First-principles data

With GGA-PBE, we obtain for GeSiN2S (Cm) (remark: doubtful) a formation energy from the elements of -0.5 eV/atom. With PBE+D3(BJ), we obtain for monoclinic In$_{2}$Ga$_{2}$S$_{3}$Te (Cm, no. 8) a formation energy from the elements of -0.5 eV/atom. With GGA-PBEsol, we obtain for monoclinic ordered In$_{0.4}$Al$_{0.6}$As (C2, no. 5) a formation energy from the elements of -0.3 eV/atom. With GGA-PBE, we obtain for monoclinic W$_{3}$Ge$_{2}$Si$_{4}$ (C2/m, no. 12) (remark: doubtful: it includes the strain energy of another functional's geometry) a formation energy from the elements of -0.1 eV/atom. Calculations on monoclinic HfTi$_{5}$N$_{6}$ (C2/m, no. 12) with optB88-vdW (remark: doubtful: it includes the strain energy of another functional's geometry) yield a formation energy from the elements of -2.0 eV/atom. Calculations on orthorhombic TiNiGe$_{2}$ (Pmn2$_{1}$, no. 31) with r²SCAN yield a formation energy from the elements of -0.3 eV/atom. Calculations on a nanosheet of trigonal ordered GaSe$_{0.5}$S$_{0.5}$ (P3m1, no. 156) (1L nanosheet) with PET-OMAD-S+D3(BJ) (machine-learned potential) yield a formation energy from the elements of -0.5 eV/atom. Calculations on trigonal ordered InP$_{0.5}$Sb$_{0.5}$ (P3m1, no. 156) with GGA-PBE yield a formation energy from the elements of -0.1 eV/atom. Calculations on tetragonal YSc$_{2}$N$_{3}$ (P4/mmm, no. 123) with r²SCAN+rVV10 (remark: doubtful: it includes the strain energy of another functional's geometry) yield a formation energy from the elements of -2.2 eV/atom. Calculations on rhombohedral InAl$_{2}$GaO$_{6}$ (R3, no. 146) with LDA (remark: doubtful: it includes the strain energy of another functional's geometry) yield a formation energy from the elements of -2.7 eV/atom. With PBE+D3(BJ), we obtain for Sr6AlGaN6 (P-6) a formation energy from the elements of -0.8 eV/atom. With GGA-PBEsol, we obtain for trigonal Li$_{3}$LaCSe (P3m1, no. 156) (remark: doubtful: it includes the strain energy of another functional's geometry) a formation energy from the elements of -0.6 eV/atom. Calculations on TiMoAl4 (C2/m) with r²SCAN yield a formation energy from the elements of -0.4 eV/atom. With SevenNet-0 (machine-learned potential), we obtain for tetragonal ZrGeO$_{4}$ (I-4m2, no. 119) a formation energy from the elements of -2.4 eV/atom. Calculations on hexagonal HfMoN$_{2}$ (P-6m2, no. 187) with PET-OMAD-S (machine-learned potential) yield a formation energy from the elements of -1.1 eV/atom. With PBE+D3(BJ), we obtain for monoclinic ordered Sb$_{2}$Se$_{1.5}$Te$_{1.5}$ (Pm, no. 6) a formation energy from the elements of -0.2 eV/atom. Calculations on hexagonal YZrCo$_{6}$B$_{4}$ (P6/mmm, no. 191) with MACE-MPA-0 (machine-learned potential) yield a formation energy from the elements of -0.5 eV/atom. Calculations on rock-salt NaCl with PET-OMat-S (machine-learned potential) yield a formation energy from the elements of -2.0 eV/atom. When NaCl (Fm-3m) is measured, the formation enthalpy is -411.15 kJ/mol (halite, 298 K). With SCAN, we obtain for FeVO$_{4}$-II (remark: not the ground state; doubtful: it includes the strain energy of another functional's geometry) a formation energy from the elements of -2.2 eV/atom. Measurements on FeVO4 (P-1) find a formation enthalpy of -277.72 kcal/mol (298 K). With GGA-PBEsol, we obtain for SrHfBi2Sb4 (P4/mmm) a formation energy from the elements of -0.2 eV/atom. With SCAN, we obtain for orthorhombic TaV$_{2}$NbO$_{10}$ (Amm2, no. 38) (remark: doubtful: it includes the strain energy of another functional's geometry) a formation energy from the elements of -2.7 eV/atom. Calculations on orthorhombic Na$_{3}$LiCu$_{4}$O$_{4}$ (Imm2, no. 44) with r²SCAN yield a formation energy from the elements of -1.1 eV/atom. Calculations on hexagonal ZrN (P6$_{3}$/mmc, no. 194) with PET-MAD-S 1.6 (machine-learned potential) yield a formation energy from the elements of -1.6 eV/atom. Experiment gives ZrN (Fm-3m) a formation enthalpy of -1.8928 eV/atom (298.15 K). Calculations on orthorhombic TaAsO$_{5}$ (Pnma, no. 62) with GGA-PBE yield a formation energy from the elements of -2.0 eV/atom. With r²SCAN+D3(BJ), we obtain for zinc-blende ZnTe (remark: doubtful: it includes the strain energy of another functional's geometry) a formation energy from the elements of -0.5 eV/atom. In experiments on it, the formation enthalpy is -28.5 kcal/mol (298 K). Calculations on monoclinic LaY$_{5}$Nb$_{2}$O$_{14}$ (C2/m, no. 12) with SevenNet-0 (machine-learned potential) yield a formation energy from the elements of -3.3 eV/atom. With RPBE, we obtain for SrHfO3 (Pnma) (remark: doubtful: it includes the strain energy of another functional's geometry) a formation energy from the elements of -3.1 eV/atom. Measurements on it find a formation enthalpy of -1784 kJ/mol (298 K, Kubaschewski's thermochemical tables). With GGA-PBE, we obtain for cubic Al$_{3}$BN$_{4}$ (P-43m, no. 215) a formation energy from the elements of -1.1 eV/atom. Calculations on monoclinic ScGaAl$_{2}$P$_{4}$ (Pm, no. 6) with PET-OMat-S+D3(BJ) (machine-learned potential) yield a formation energy from the elements of -0.6 eV/atom. With revTPSS, we obtain for Rb2KNaS6 (Cm) a formation energy from the elements of -0.8 eV/atom. Calculations on cubic ordered Sc$_{0.5}$Ga$_{0.5}$N (Fd-3m, no. 227) with PET-OMAD-S (machine-learned potential) yield a formation energy from the elements of -1.1 eV/atom. Calculations on 3C-SiC (F-43m, no. 216) with WC (remark: doubtful: it includes the strain energy of another functional's geometry) yield a formation energy from the elements of -0.3 eV/atom. In the lab, it shows a formation enthalpy of -0.338 eV/atom (cubic, beta, 298.15 K).